Calculated properties

DFT (r2SCAN) predicts that CrNb2O3 (P4/mmm) has a cell volume per atom of 11.7 A^3/atom.

r2SCAN+U+rVV10 gives F11LiOV3 (P21, No. 4) a cell volume per atom of 11.8 A^3/atom.

r2SCAN+rVV10 predicts that CuPt4Sb3 (C2, No. 5) has a cell volume per atom of 19.7 A^3/atom.

DFT (r2SCAN) gives FeGa2 (I4/mmm, No. 139) a cell volume per atom of 13.4 A^3/atom.

DFT (r2SCAN) gives Al2WO6 (P42/mnm) (no spin) a cell volume per atom of 9.6 A^3/atom.

DFT (r2SCAN) gives MnFe2Al2 (I4mm) a cell volume per atom of 13.0 A^3/atom.

DFT (r2SCAN) gives Ir2Sn5Zn3 (P4/mmm, No. 123) a cell volume per atom of 20.1 A^3/atom.

DFT (r2SCAN) gives CuLa3O5 (P21/m, No. 11) a cell volume per atom of 16.9 A^3/atom.

r2SCAN+rVV10 gives Cd5Cs4PdS8 (C2, No. 5) a cell volume per atom of 28.7 A^3/atom.

r2SCAN+rVV10 predicts that Cu2SnTaTe5 (P1, No. 1) has a cell volume per atom of 29.4 A^3/atom.

DFT (r2SCAN) gives C7Cr2Ti5 (P-1, No. 2) a cell volume per atom of 9.7 A^3/atom.

DFT (r2SCAN) predicts that RbCaS (P4/nmm) has a cell volume per atom of 54.5 A^3/atom.

r2SCAN+rVV10 gives B18Bi4S17Se (P1, No. 1) a cell volume per atom of 16.5 A^3/atom.

DFT (r2SCAN) gives F6MnSr (R-3, No. 148) a cell volume per atom of 12.2 A^3/atom.

r2SCAN+U predicts that BiFe2CrO6 (R3) has a cell volume per atom of 11.3 A^3/atom.

DFT (r2SCAN) gives Cu3SiO5 (Cmmm) a cell volume per atom of 11.9 A^3/atom.

r2SCAN+rVV10 predicts that BiCuO4Ti (Pca21, No. 29) has a cell volume per atom of 14.6 A^3/atom.

r2SCAN+U+rVV10 predicts that VSiF7 (Immm) has a cell volume per atom of 15.3 A^3/atom.

DFT (r2SCAN) predicts that CaIn2O2 (Ibam, No. 72) has a cell volume per atom of 19.5 A^3/atom.

r2SCAN+rVV10 predicts that GeO6Sn2 (P212121, No. 19) has a cell volume per atom of 10.9 A^3/atom.

Experimentally, C2Sr (I4/mmm) has a volume of 19.09 Å³/atom (diffraction). DFT (r2SCAN) gives C2Sr (Cmcm, No. 63) a cell volume per atom of 16.6 A^3/atom.

r2SCAN+rVV10 predicts that P3Sc2Y2Zr (P212121, No. 19) has a cell volume per atom of 20.0 A^3/atom.

When AgF4K (I4/mcm) is measured, the volume is 16.17 Å³/atom (diffraction). DFT (r2SCAN) gives AgF4K (I4/mcm, No. 140) a cell volume per atom of 16.4 A^3/atom.

DFT (r2SCAN) predicts that C2TiU2 (C2/m, No. 12) has a cell volume per atom of 13.7 A^3/atom.

r2SCAN+rVV10 gives Bi2Po2Te (R-3m, No. 166) a cell volume per atom of 36.1 A^3/atom.

r2SCAN+rVV10 gives B4Be4H8O20Y4 (P1, No. 1) a cell volume per atom of 8.1 A^3/atom.

DFT (r2SCAN) predicts that ScZn2Ge2 (P-3m1) (no spin) has a cell volume per atom of 18.6 A^3/atom.

DFT (r2SCAN) gives PaNiAg4 (Cmcm) a cell volume per atom of 17.6 A^3/atom.

r2SCAN+rVV10 predicts that O5SnW (P-1, No. 2) has a cell volume per atom of 11.7 A^3/atom.

r2SCAN+U gives CuFeHf2O6 (P21/c, No. 14) a cell volume per atom of 12.2 A^3/atom.

DFT (r2SCAN) gives Be2C3W2 (P63/mmc, No. 194) a cell volume per atom of 8.7 A^3/atom.

In the lab, HfO2 (Pbca) shows a volume of 11.04 Å³/atom (diffraction). DFT (r2SCAN) gives orthorhombic-I HfO2 (Pbca, No. 61) a cell volume per atom of 11.1 A^3/atom.